- Li3Ru (P63/mmc): r2SCAN (remark: doubtful) formation energy per atom 0.42 eV per atom
- BiLaO6Ru (P312): r2SCAN formation energy per atom -1.86 eV per atom
- Se4Sn3 (C2/m): PET-OMAD-S (machine-learned potential) formation energy per atom -0.38 eV per atom
- F6Fr3Sc (I4/m): r²SCAN+D3(BJ) (remark: doubtful: it includes the strain energy of another functional's geometry) formation energy per atom -3.53 eV per atom
- HfZrRu2Sn2 (P-4m2): PET-OMAD-S (machine-learned potential) formation energy per atom -0.34 eV per atom
- IrPtSi (P4/nmm): r2SCAN formation energy per atom -0.50 eV per atom
- N4NbTi2Zr (Pmm2): LDA (remark: doubtful: it includes the strain energy of another functional's geometry) formation energy per atom -1.90 eV per atom
- ordered Mg0.75Cd0.25O (C2/m): PBEsol formation energy per atom -2.30 eV per atom
- CuF4Rh (Cmmm): r²SCAN+D3(BJ) formation energy per atom -1.58 eV per atom
- Al2CCa6 (C2/m): HSE06 (remark: doubtful: it includes the strain energy of another functional's geometry) formation energy per atom 0.03 eV per atom
- AlRu3Ti2 (P-3m1): PBEsol formation energy per atom -0.77 eV per atom
- CrNi (Pmma): PBEsol formation energy per atom 0.01 eV per atom
- AlCaZn (P4/nmm): HSE06 (remark: doubtful: it includes the strain energy of another functional's geometry) formation energy per atom -0.23 eV per atom
- ordered Ge0.5Si0.5O2 (P21/c): PBEsol formation energy per atom -2.25 eV per atom
- Ga3MgPt (I4mm): vdW-DF2 formation energy per atom -0.33 eV per atom
- ordered CsSnBr2Cl0.5I0.5 (Amm2): PBEsol formation energy per atom -1.35 eV per atom
- AlGd3O (P-4m2): SevenNet-l3i5 (machine-learned potential) formation energy per atom -1.36 eV per atom
- Se2Sn (Fdd2): PBEsol formation energy per atom -0.26 eV per atom [observed: Se2Sn (P-3m1): formation enthalpy -124.7 kJ/mol (298 K)]
- Nb3Se2 (R-3m): r2SCAN formation energy per atom -0.28 eV per atom
- N5Nb2Ti2V (P3m1): LDA (remark: doubtful: it includes the strain energy of another functional's geometry) formation energy per atom -1.87 eV per atom
- C4SiTaTi2 (P3m1): OFR2 formation energy per atom -0.21 eV per atom
- Au3Pt (C2/m): PBEsol formation energy per atom 0.03 eV per atom
- ordered Hg0.4Cd0.6S (R3m): HSE06 formation energy per atom -0.57 eV per atom
- TaAg3 (P-6m2): PBEsol formation energy per atom 0.15 eV per atom
- AgCuS (Cmcm): WC (remark: doubtful: it relaxed to a cell whose proportions differ from the given one's by over 8%) formation energy per atom -0.07 eV per atom
- ISbSe (P63mc): SCAN+rVV10 formation energy per atom -0.41 eV per atom [observed: ISbSe (Pnma): formation enthalpy -77.31 kJ/mol (powder, 298 K, electromotive force)]
- CuGa2LiS3Se (Cm): TM (remark: doubtful: it includes the strain energy of another functional's geometry) formation energy per atom -0.77 eV per atom
- InMg2NbRh4 (P4/mmm): LAK formation energy per atom -0.62 eV per atom
- Al6AsSb5 (P3m1): r2SCAN formation energy per atom -0.29 eV per atom
- O6SnV2 (C2/c): optB88-vdW (remark: doubtful: it includes the strain energy of another functional's geometry) formation energy per atom -2.34 eV per atom
- Ga2InP3 (Cc): SCAN+rVV10 formation energy per atom -0.39 eV per atom
- Ba2CaS3 (P-3m1): SevenNet-l3i5 (machine-learned potential) formation energy per atom -2.08 eV per atom